Calculated properties

M06-SX gives MgAg2ZrSe4 [I-4] (+3.6% biaxial strain in the (001) plane, other dimensions held) a calculated direct band gap of 3.340 eV and a reciprocal of the direction-averaged inverse hole effective mass of 1.106 m₀.

HISS+SOC gives In2GaBAs4 [I-42m] a calculated direct band gap of 0.838 eV.

HSE03 predicts that Cd$_{2}$InVAs$_{4}$ [I$\bar{4}$, no. 82] (+1.5% biaxial strain parallel to (001), zero out-of-plane strain) (remark: doubtful: the k-points may have missed a band edge, or a crossing of bands) has a calculated direct band gap of 0.807 eV.

optB88-vdW gives Si$_{2}$H$_{4}$O$_{2}$SSe [Pc, no. 7] a calculated direct band gap of 3.260 eV.

DD-RSH-CAM gives ZrS$_{2}$O$_{6}$ [P$\bar{3}$m1, no. 164] (with the lattice vectors of ZrSe$_{2}$O$_{6}$) a calculated direct band gap of 6.083 eV.

HSE06@PBE predicts that ZrO$_{2}$ (zirconium dioxide) [Pca2$_{1}$, no. 29] has a calculated direct band gap of 6.049 eV. When ZrO2 (monoclinic, P21/c) is measured, the smallest direct gap is 5.3 eV (electron energy loss spectroscopy).

B1WC predicts that Hg$_{3}$Cd$_{5}$S$_{7}$Se [P3m1, no. 156] (with the lattice vectors of Hg$_{3}$Zn$_{5}$S$_{7}$Se) has a calculated direct band gap of 1.364 eV.

DD-RSH-CAM gives beta-beryllia (biaxial ε$_{∥}$ = +2%, (100) plane) a calculated direct band gap of 11.10 eV and a median photon energy hν for optical transitions of 18.44 eV. In the lab, unstrained BeO (P63mc) shows a band gap of 10.6 eV.

r2SCANh predicts that Mg2Pb2SbPAs2 [P1] has a calculated direct band gap of 0.558 eV.

HSE06+D3(BJ) predicts that Zn$_{4}$SbP$_{3}$Br$_{4}$ [Cm, no. 8] (with the lattice vectors of Zn$_{4}$SbP$_{3}$I$_{4}$) has a calculated direct band gap of 0.700 eV.

evGW@r2SCAN gives Ga$_{4}$AlBAs$_{6}$ [P3m1, no. 156] a calculated direct band gap of 0.766 eV.

optB88-vdW predicts that W$_{3}$MoSe$_{4}$Te$_{4}$ [Cm, no. 8] (uniaxial strain ε = +2% along [100]) has a calculated direct band gap of 1.081 eV.

HSE06 gives Ca$_{4}$Sn$_{2}$S$_{3}$O$_{5}$ [Pm, no. 6] (biaxial ε$_{∥}$ = +1%, (001) plane) a calculated direct band gap of 1.884 eV, an energy relative to the unstrained structure of 1.672 meV/atom and a ⟨σ$_{∥}$⟩ (tension positive) of 1.500 GPa.

GW (G0W0 from r2SCAN) predicts that a sheet of Hf3TiSe8 has a calculated direct band gap of 1.555 eV.

MS2 gives cubic double perovskite lead scandium niobate a calculated direct band gap of 2.577 eV. In the lab, Pb2ScNbO6 (alloy, Pm-3m) shows a band gap of 3.2 eV (optical absorption edge).

HSE06 gives Lu$_{3}$Cu$_{3}$SeS$_{5}$ [P31m, no. 157] (under +3% shear between [1$\bar{1}$00] and [11$\bar{2}$0]) a calculated direct band gap of 2.956 eV, a reciprocal of the direction-averaged inverse hole effective mass of 0.617 m₀, an energy relative to the unstrained structure of 2.531 meV/atom and a shear stress component of 1.325 GPa.

TASK gives Au$_{2}$CdSiTe$_{4}$ [I$\bar{4}$2m, no. 121] a calculated direct band gap of 0.305 eV.

OFR2 gives AgSbS$_{2}$ (silver antimony sulfide) [Pnma, no. 62] (biaxial ε$_{∥}$ = +1%, (010) plane) a calculated direct band gap of 1.263 eV. In the lab, unstrained AgSbS2 (miargyrite, monoclinic, Cc) shows a band gap of 1.72 eV (powder, diffuse reflectance spectroscopy).

N12-SX gives Pb$_{2}$ZnSnSe$_{2}$S$_{2}$ [Pm, no. 6] a calculated direct band gap of 0.682 eV.

DD-PBE0 gives SrCdH$_{4}$F$_{8}$ [F222, no. 22] a calculated direct band gap of 11.35 eV.

HSE06 predicts that RbCdCl$_{2}$Br [P4/mmm, no. 123] (uniaxial strain ε = +2% along [001]) has a calculated direct band gap of 3.190 eV, a reciprocal of the direction-averaged inverse hole effective mass of 0.580 m₀, an energy relative to the unstrained structure of 1.420 meV/atom and a uniaxial stress (+ tensile, − compressive) of 0.797 GPa.

rev-vdW-DF2 gives CsAu (cesium auride) [Pm$\bar{3}$m, no. 221] a calculated direct band gap of 1.599 eV.

r2SCAN+D3(BJ) predicts that C$_{6}$H$_{8}$N$_{2}$O$_{4}$ [P2$_{1}$/c, no. 14] has a calculated direct band gap of 3.375 eV.

GW (G0W0 from r2SCAN) predicts that TlVF8 [Amm2] (+1% uniaxial strain along [001]) has a calculated direct band gap of 4.905 eV.